With PBEsol+DMFT, we obtain for ordered Fe2Ga2Si0.5Ge0.5 (C2/m) (remark: not the ground state) a calculated E_gap of 0.00 eV.
Calculations on SrSn4Se5 (Immm) (-3% uniaxial strain along [010]) with PBEsol yield a calculated E_gap of 0.00 eV.
Calculations on K2CaCd2Te4 (C2/m) with r²SCANh yield a calculated E_gap of 2.27 eV.
With HSE06, we obtain for Ag2ZnGeSe2Te2 (C2) a calculated E_gap of 0.60 eV.
With HISS, we obtain for InZr2N3 (C2/m) a calculated E_gap of 0.00 eV.
Calculations on hafnium oxide (HfO2) (Pca2_1) with HSEsol yield a calculated E_gap of 5.89 eV. In the lab, HfO2 (P21/c) shows a band gap of 5.9 eV.
Calculations on rock-salt barium oxide (Fm-3m) with PBEsol+SOC yield a calculated E_gap of 1.80 eV. Experiment gives it a band gap of 3.95 eV.
With HSE06, we obtain for Ba2LaFeO6 (Fm-3m) (remark: not the ground state; doubtful: two programs disagree under PBEsol) a calculated E_gap of 2.20 eV.
With DD-RSH-CAM, we obtain for Na2AgNbO4 (I-42m) a calculated E_gap of 5.38 eV.
Calculations on hexagonal diamond silicon (under biaxial strain of +1% in the (11-20) plane) with CAM-B3LYP yield a calculated E_gap of 3.69 eV. When unstrained Si (4-layer polytype, P63/mmc) is measured, the band gap is 1.2 eV (optical transmission).
Calculations on hexagonal hafnium diboride (ε_biax = +2.25% in the (10-10) plane, all other strains zero) with PBEsol yield a calculated E_gap of 0.00 eV. Measurements on unstrained HfB2 (P6/mmm) find a band gap of 0 eV (a metal, no gap).
Calculations on TaNiCuAl (F-43m) with HSE06 yield a calculated E_gap of 0.00 eV.